Simulation summary

compound & symmetry & system & functional & theoretical min. direct gap [eV] & observed \\
\hline
rutile-type ZrO2 & - & - & GW (G0W0@PBE) & 5.204 & ZrO2 (monoclinic, P21/c): smallest direct gap 5.3 eV (electron energy loss spectroscopy) \\
ordered In0.25Ga0.75N & #6 & - & GW (G0W0@PBE) & 1.546 & In0.25Ga0.75N (alloy, wurtzite, P63mc): band gap 2.71 eV (film, spectroscopic ellipsometry) \\
Hf2SrBaO6 & #123 & - & DFT (LDA) & 3.796 & - \\
TiSiO4 & #216 & +1.5% equibiaxial strain in (001) & DFT-PBE & 4.088 & - \\
SnCs2Br3I3 & #160 & -1% equibiaxial strain in (11-20) & DFT-r2SCAN & 0.901 & unstrained SnCs2Br3I3 (cubic, Fm-3m): band gap 1.43 eV \\
SnZrSSe3 & #156 & +2.4% (0001) biaxial strain, out-of-plane dimension fixed & HSE06@PBE & 1.853 & - \\
Sn2SiGe7C10 & #5 & applied [100]–[001] shear of +1.5% & DFT-HSE06 & 2.158 & - \\
Ba3CdP2O & P4/mmm & - & PBE0 & 2.058 & - \\
Pb3ZrTi2O9 & Cm & - & DFT-PBEsol & 2.497 & - \\
ordered Ga0.4Al0.6As & #119 & - & r²SCAN+D3(BJ) & 1.649 & - \\
AlIn2As3 & #119 & -3.6% equibiaxial strain in (110) & DFT-PBE & 0.162 & - \\
GeSi5 & #156 & -2% [0001] uniaxial strain & GFN1-xTB (tight binding) & 0.942 & - \\
SnGeSeTe & - & 2D sheet, +3% uniaxial strain along the shortest lattice vector & HSE06@PBE & 1.125 & - \\
α-quartz SiO2 & P3121 & - & DFT-HSE06 & 7.972 & SiO2 (P42/mnm): optical gap 8.75 eV (single crystal, 290 K, optical absorption threshold) \\
TiZrSn2O6 & #38 & +0.75% equibiaxial strain in (001) & DFT-PBE & 2.112 & - \\
CdCl2 & - & sheet, +1% uniaxial strain in its plane, at right angles to a shortest lattice vector & DFT-PBEsol & 3.968 & - \\